Computed values

Crystal  Space group  System  experiment  Theory  Remark  Result
PbTiO2S  P4mm  -  -  PBE  without LO-TO splitting  highest Γ-point phonon frequency 444 cm^-1
CsCuCl2  Cmcm  -  -  r²SCAN  -  density 4.109 g/cc; average nearest-neighbor distance ⟨dNN⟩ 2.571 Å; lattice constant a 4.132 Å; b 18.07 Å; cell parameter along the c axis 5.789 Å; ⟨dNN⟩ (Cu site, 5-fold coordination) 2.587 Å
LiAgO2  C2/m  at a pressure of 10 GPa  -  LAK  -  calculated direct band gap 1.431 eV
Fe2Co3PdNi2  Pmm2  sheared by +3.6% between the [001] and [010] axes  -  EAM (force field)  -  strain energy per atom 4.600 meV/atom; σ_shear 3.495 GPa
BaPbZr2O6  Amm2  -  -  PBE0@PBE  -  calculated direct band gap 5.850 eV
WMoSe4  P-6m2  +3.6% shear strain between [1-100] and [11-20]  -  SevenNet-l3i5+D3(BJ) (machine-learned potential)  -  strain energy per atom 3.171 meV/atom; σ_shear 1.410 GPa
ordered Ta0.5Nb0.5O2  P-42_1m  -  -  LDA  doubtful: it includes the strain energy of another functional's geometry  ΔHf -3.11 eV atom⁻¹
Hf3Si3N8  Pm  -  -  PET-OMat-S (machine-learned potential)  without LO-TO splitting  highest Γ-point phonon frequency 977 cm^-1
CdCl2  R-3m  -  volume 24.94 Å³/atom (diffraction)  rev-vdW-DF2  -  average volume per atom 24.9 Å^3/atom
Ni  Im-3m  -  Ni (fcc, Fm-3m): ordered moment 0.6 μB (for Ni, 0 K, neutron diffraction)  PBE  -  DOS within ~0.2 eV of EF 1.583 states/eV per atom; average vF 2.783 10⁵ m/s; spin polarisation of the electronic states near the Fermi level -62.72 %; highest spin moment of any atom 0.585 μB
Tl12NFBr8  P4/m  -  -  PBE  -  lattice constant a 9.002 Å; cell parameter along the c axis 9.297 Å; density 6.887 g/cc; average nearest-neighbor distance ⟨dNN⟩ 2.939 Å; min. Br–1NN distance 3.255 Å; d_max from Br to its first coordination shell 3.485 Å
SnGe2O6  C2  (010)-plane biaxial strain: -2%  -  TPSS  -  average volume per atom 15.3 Å^3/atom
Ag2TaNbO6  R3  (0001)-plane biaxial strain: +3%  -  PBEsol  -  strain energy per atom 14.27 meV/atom; ⟨σ∥⟩ (tension positive) 6.374 GPa
TaWCN  P31m  -  -  PBEsol  -  DOS within ~0.4 eV of EF 0.112 states/eV per atom
HfZrSi2O8  P2  -  -  r²SCAN  -  ΔHf -3.18 eV atom⁻¹
ZnGeAs2  R3m  -  ZnGeAs2 (I-42d): volume 22.40 Å³/atom (diffraction)  PBE+rVV10L  -  average volume per atom 23.4 Å^3/atom